Calculated properties

Calculations on Bi$_{4}$Sb$_{2}$Te$_{9}$ (space group C2/m) with HSE06@PBE yield a calculated E$_{g}$ of 0.38 eV.

With HSE06 hybrid DFT, we obtain for InGa$_{3}$Al$_{2}$P$_{6}$ (space group P1) a calculated E$_{g}$ of 2.33 eV.

Calculations on the (110) surface of LiZnP (space group F-43m) (18.3 Å film) with r2SCAN+D3(BJ) yield a calculated E$_{g}$ of 1.40 eV. In experiments on bulk LiZnP (F-43m), the band gap is 2.04 eV (optical measurement at room temperature).

Calculations on RuNiSi$_{4}$ (1 0 0) (space group C2/m) (6.3 Å thick film) with DFT-LDA yield a calculated E$_{g}$ of 0.00 eV.